DFT results

## stannous selenide (SnSe) [P63mc]
r2SCAN meta-GGA results
E_form: -0.38 eV per atom
lab value: SnSe (Pnma): formation enthalpy = -88.7 kJ/mol (298.15 K)

## CoLaBa2O [C2/m]
r2SCAN meta-GGA results
E_form: -1.01 eV per atom

## Ta2Cr3Al15 [Fmmm]
DFT (PBE) results
E_form: -0.19 eV per atom

## Au2Hf3 [P4/nmm]
r2SCAN meta-GGA results
E_form: -0.48 eV per atom

## TaTl3S4 [I-43m]
rev-vdW-DF2 results
E_form: -0.71 eV per atom

## VClF2 [P42/mnm]
r2SCAN meta-GGA results
E_form: -2.69 eV per atom

## MnK2O2 [Ibam]
HSE06 hybrid DFT results
E_form: -1.46 eV per atom

## LuMnO3 [Pnma]
DFT (PBE) results
E_form: -2.58 eV per atom

## permanganate of potash (KMnO4) [Pnma], nonmagnetic calculation
r2SCAN+U results
E_form: -1.36 eV per atom
lab value: KMnO4 (Pnma): formation enthalpy = -813.4 kJ/mol (298 K)

## vanadium dibromide (VBr2) [Fd-3m]
r2SCAN+U+rVV10 results
E_form: -1.21 eV per atom
lab value: VBr2 (CdI2 type, P-3m1): formation enthalpy = -83 kcal/mol (298 K)

## In2Pt [Fm-3m], nonmagnetic calculation
r2SCAN meta-GGA results
E_form: -0.61 eV per atom

## (C4H4N2)(CNBr)2 [C2/m]
r2SCAN+D4 results
E_form: 0.23 eV per atom

## cubic strontium ferrate(IV)
PBE+U results
E_form: -2.19 eV per atom

## HgHf [P4/nmm]
r2SCAN meta-GGA results
E_form: -0.08 eV per atom

## OsLiF6 [R-3]
r2SCAN meta-GGA results
E_form: -2.37 eV per atom

## NaCl-type silicon monotelluride
DFT (PBE) results
E_form: 0.22 eV per atom

## MgBi2Te4 [R-3m]
r2SCAN+rVV10 results
E_form: -0.48 eV per atom

## MnWO4 [I41md]
DFT (PBEsol) results
E_form: -1.91 eV per atom
lab value: MnWO4 (P2/c): formation enthalpy = -1305.4 kJ/mol (298 K)

## Gd2NiAu [Amm2]
r2SCAN meta-GGA results
E_form: -0.57 eV per atom

## Hf2GaZn2N5 [R3m]
r2SCAN+rVV10 results
E_form: -1.12 eV per atom

## K3BeH5 [P63mc]
r2SCAN+rVV10 results
E_form: -0.33 eV per atom

## PtNa2Cl6 [Fm-3m]
r2SCAN+rVV10 results
E_form: -1.30 eV per atom
lab value: PtNa2Cl6 (phase not stated): formation enthalpy = -273.6 kcal/mol (298 K)

## bismuth tungsten oxide (Bi2WO6) [C2/m]
r2SCAN meta-GGA results
E_form: -1.82 eV per atom
lab value: Bi2WO6 (Pca21): formation enthalpy = -1441 kJ/mol (oxide-melt solution calorimetry)

## Co7LiO8 [I4/mmm]
r2SCAN+U results
E_form: -1.31 eV per atom